Calculated properties

Formula  Space group  Case  Theory  Computed smallest direct gap [eV]  experiment
Li3Sb  Fm-3m  -  B3LYP  3.479  Li3Sb (Fm-3m): smallest direct gap = 3.1 eV (film, optical)
BeMgO₂  P3m1, No. 156  -  GW (G0W0@PBE)  6.994  -
In2GaAlSb4  Pmm2  +1% uniaxial strain along [010]  PBE+D3  0.326  -
CsBa2PI2  P-6m2  +3.38% shear strain between [0001] and [11-20]  DFT-r2SCAN  1.528  -
BiSbSe2Te  -  sheet, +3% biaxial strain in its plane  HSE06@PBE  1.516  -
ordered In₀.₈Ga₀.₂P₀.₈As₀.₂  Imm2, No. 44  -  DFT-HSE06  1.054  -
K2S  Fm-3m  -  GW (G0W0@PBE)  4.497  -
ordered Sn₀.₅Ge₀.₅O₂  Cmmm, No. 65  ε_biax = -1% in the (001) plane  GLLB-SC  3.014  -
ordered Zr₀.₂₅Hf₀.₇₅S₂  -  ultrathin sheet  LAK  1.813  -
AuCuO₈Re₂  I-4, No. 82  -  DFT-r2SCAN  0.774  -
alpha-BeCl2  Ibam  +2.4% biaxial strain in the (001) plane  HSE03  7.963  -
Li2TaNbO6  R3  -0.8% uniaxial strain along [11-20]  HSE06@PBE  5.489  -
GeO₇SiY₂  Cm, No. 8  +2% axial strain in the [001] direction  DFT-PBE  4.565  -
GeTiO4  P-4m2  on the lattice of GeSnO4  GW (G0W0@PBE)  2.543  -
ordered CdS₀.₅Se₀.₅  P3m1, No. 156  fixed Hg₂SSe cell  revPBE+D3(BJ)  0.799  -
β-YPS  C2/m, No. 12  -0.5% axial strain in the [001] direction  DFT-HSE06  6.515  -
ScBiO3  R32  -  DFT-PBE  2.311  -
Ga₂InP₃  I-4m2, No. 119  -3.6% axial strain in the [100] direction  GW (G0W0@PBE)  1.780  -
Au5HCl4  I4/mmm  -  HSE03  0.670  -
CdF₈Sr₃  Pm-3m, No. 221  -  WC  4.792  -
Sc₆Se₂Te₇  C2/m, No. 12  -  r2SCAN+D3(BJ)  1.544  -
CO₄Si  Cmmm, No. 65  -  HSE06@PBE  4.234  -
O₂SnZn  Pm, No. 6  -  LAK  0.965  -
magnesium monoxide (MgO)  P4₂/mnm, No. 136  +1% axial strain in the [001] direction  GW (G0W0@PBEsol)  5.649  unstrained MgO (NaCl type, Fm-3m): band gap = 8.0 eV